Calculated properties

r2SCAN meta-GGA predicts that SnMnRb2S4 (I-42m, no. 121) has a volume of 27.0 Å^3/atom.
SevenNet-0 (machine-learned potential) predicts that CaLiCO3F (P-6m2, no. 187) has a minimum optical phonon frequency ω_min at the Γ point (imaginary modes negative) of -312.9 cm-1.
r2SCAN meta-GGA gives La3In2 (Immm) (remark: without LO-TO splitting) a highest-frequency Γ mode without LO–TO splitting of 148 cm-1.
HSE06+D3(BJ) gives SnTiS4 (P3m1, no. 156) ((0001) biaxial strain, ε = -2%) a calculated band gap of 1.01 eV.
HSE06 hybrid DFT gives FeZnSe2 (P-4m2, no. 115) (remark: not the ground state; doubtful) a calculated band gap of 1.32 eV.
MACE-MPA-0 (machine-learned potential) predicts that Bi3Sn (Pmm2, no. 25) (remark: doubtful: it relaxed to a cell whose proportions differ from the given one's by over 8%) has a ΔEf of 0.04 eV per atom.
r2SCAN+rVV10 predicts that Ga2Fe2S5 (P-3m1, no. 164) (+1.2% strain applied along the [11-20] axis) (remark: not the ground state) has a maximum atom-resolved spin moment of 3.568 μB, a strain energy of 0.230 meV atom⁻¹ and a uniaxial tensile stress (negative in compression) of 1.077 GPa.
HSE06+D3(BJ) gives NbTaCSe2 (P3m1, no. 156) a volume of 16.1 Å^3/atom.
DFT (PBEsol) gives zinc-blende BeS (F-43m) (+2% biaxial strain in the (111) plane) a strain energy of 7.412 meV atom⁻¹ and a mean biaxial stress (tension positive) of 4.325 GPa.
optB88-vdW predicts that MoTaSiC3 (P3m1, no. 156) has a minimum optical phonon frequency ω_min at the Γ point (imaginary modes negative) of 79.68 cm-1.
In the lab, MgTe (P63mc) shows a volume of 33.00 Å³/atom (diffraction). DFT-LDA gives MgTe (P4/nmm) (remark: doubtful: it relaxed to a cell whose proportions differ from the given one's by over 8%) a volume of 28.4 Å^3/atom.
r2SCAN meta-GGA gives Al5GaN5Sb (R3, no. 146) a hole effective mass mh* harmonically averaged over directions of 0.851 mₑ, a G_VRH of 80.23 GPa, a polycrystalline Young's modulus (Hill) of 203.7 GPa, a second-order elastic constant C11 of 269.7 GPa and a second-order elastic constant C12 of 104.9 GPa.
PET-MAD-S 1.6 (machine-learned potential) gives HgGeF6 (R-3, no. 148) a volume of 13.4 Å^3/atom.
EAM (force field) predicts that Cu2Pt5Pd (I4/mmm, no. 139) has a volume of 13.9 Å^3/atom.
vdW-DF3-opt2 gives Zn4MgSSe4 (I-4m2, no. 119) (+1% strain applied along the [001] axis) a volume of 22.8 Å^3/atom.
DFT (PBEsol) predicts that Ca2Ti2SnSiO10 (C2) has a volume of 12.3 Å^3/atom.
N12 predicts that InCu2Bi (Pmmn) has a ΔEf of 0.07 eV per atom.
r2SCAN meta-GGA predicts that Zn3PdBa (I4mm, no. 107) has a volume of 21.4 Å^3/atom.
PET-OMat-S (machine-learned potential) gives ReCaF6 (R-3, no. 148) ((11-20) biaxial strain, ε = -2%) a minimum optical phonon frequency ω_min at the Γ point (imaginary modes negative) of 51.75 cm-1.
SCAN+rVV10 gives CaBaSe2 (P6_3/mmc, no. 194) a volume of 30.5 Å^3/atom.
DD-PBE0 predicts that LiFeF6 (R-3) (on the lattice of LiOsF6) has a calculated band gap of 5.69 eV.
DFT (PBEsol) gives HgMgNa2F6 (R3, no. 146) a minimum optical phonon frequency ω_min at the Γ point (imaginary modes negative) of 103.4 cm-1, an orientationally averaged electronic relative permittivity εr,∞ of 2.355, an isotropically averaged refractive index n(λ → ∞) of 1.535 and a linear birefringence (e-ray index minus o-ray index) of -0.003.
DFT (PBEsol) gives ZnSiN2 (R-3m) a hole effective mass mh* harmonically averaged over directions of 0.667 mₑ, a G_VRH of 126.8 GPa, a polycrystalline Young's modulus (Hill) of 325.6 GPa, a second-order elastic constant C11 of 544.0 GPa and a second-order elastic constant C12 of 132.3 GPa.
r2SCAN meta-GGA predicts that AlPt5 (P4/mmm, no. 123) has a phonon-induced electrical resistivity parallel to the basal plane at 300 K of 14.40 μΩ-cm, a phonon-limited electrical resistivity ρc at 300 K of 26.64 μΩ-cm, an electron-phonon coupling strength λ of 0.621 and a 300 K electron mean free path of 5.642 nm.
DFT (PBEsol) predicts that BeHg3S2Se2 (Fmm2) has a bulk modulus K of 62 GPa.
As measured, CrP (Pnma) has a density of 5.484 g/cm³ (X-ray). DFT (PBEsol) gives CrP (I4_1md, no. 109) a crystallographic density Dx of 5.790 g/cc, an avg. NN distance rNN of 2.302 Å, a unit-cell edge length a of 3.009 Å, a lattice parameter c of 10.51 Å and an average distance from the Cr site to its 6 nearest neighbors of 2.304 Å.
optB88-vdW gives Pb4SiGe3 (P3m1) a ΔEf of 0.31 eV per atom.
Measurements on SrZrO3 (Pnma) find a volume of 13.79 Å³/atom (diffraction). r2SCAN+rVV10 gives SrZrO3 (R-3) a volume of 14.8 Å^3/atom.
r2SCAN meta-GGA gives VLi2I3F (Immm, no. 71) a volume of 26.8 Å^3/atom.
optB88-vdW predicts that VCu2MgTe4 (I-42m, no. 121) has a density of electronic states g(E) within roughly 0.2 eV on either side of the Fermi level of 0.464 states/eV per atom, a spin polarisation in the vicinity of the Fermi level of 95.22 % and a maximum atom-resolved spin moment of 1.345 μB.
r2SCAN meta-GGA predicts that SnCu2S3 (Cmc2_1, no. 36) has a maximum phonon frequency at Γ (simulation cell) of 358.2 cm-1.
DFT (PBEsol) gives Cd2CoSn (P63/mmc) a bulk modulus K of 99 GPa.